First-principles data

| Crystal | Space group | Case | Functional | Computed direct band gap [eV] | experiment |
|---|---|---|---|---|---|
| CuMgAs | P4/nmm | on the lattice of NaMgAs | HSE06 | 0.230 | - |
| NaPF6 | Fm-3m | - | GW (G0W0@PBEsol) | 12.62 | - |
| LiF (lithium fluoride) | - | at 10 GPa | PBEsol | 10.12 | LiF (NaCl structure, Fm-3m) at ambient pressure: band gap = 13.6 eV |
| B2 rubidium bromide | - | on the lattice of CsBr | GW (G0W0@PBE) | 6.242 | unstrained RbBr (rocksalt, Fm-3m): band gap = 7.4 eV |
| 3C-SiC | F-43m | at 6 GPa | GFN1-xTB (tight binding) | 3.864 | SiC (3C, F-43m) at ambient pressure: smallest direct gap = 6.0 eV (298 K) |
| InP (indium(III) phosphide) | - | +2% biaxial strain in the (111) plane | GW (G0W0@PBE) | 0.945 | unstrained InP (sphalerite, F-43m): band gap = 1.35 eV (at Γ) |
| GaP (gallium(III) phosphide) | - | on the lattice of AlP | PBE | 1.749 | unstrained GaP (zincblende, F-43m): smallest direct gap = 2.78 eV (300 K) |
| MgCdHgS<sub>3</sub> | P3m1 | - | GW (G0W0@PBE) | 1.334 | - |
| half-Heusler yttrium platinum antimonide | - | at 1 GPa | LDA | 0.499 | YPtSb (F-43m) at ambient pressure: band gap = 0.16 eV (high-temperature resistivity) |
| GaAl<sub>2</sub>As<sub>3</sub> | I-4m2 | - | HSE06@PBE | 2.016 | - |
| B1 potassium fluoride | - | - | GW (G0W0@LDA) | 10.21 | band gap = 11.0 eV (NaCl structure, approximate value) |
| c-boron arsenide | - | - | HSE06@PBE | 4.092 | smallest direct gap = 4.12 eV (zinc blende, 300 K, spectroscopic ellipsometry) |
| MgGeN<sub>2</sub> (magnesium germanium nitride) | R-3m | +3% biaxial strain in the (0001) plane | GW (G0W0@PBE) | 3.215 | MgGeN2 (Pna21): band gap = 4.28 eV (film, optical transmittance) |
| rock-salt KCl | Fm-3m | - | GW (G0W0@PBE) | 8.165 | band gap = 8.7 eV |
| InI (indium(I) iodide) | Cmcm | at 4 GPa | PBE0 | 1.527 | - |
| B<sub>2</sub>NP | P-4m2 | -1.5% biaxial strain in the (001) plane | PBE0@PBE | 2.765 | - |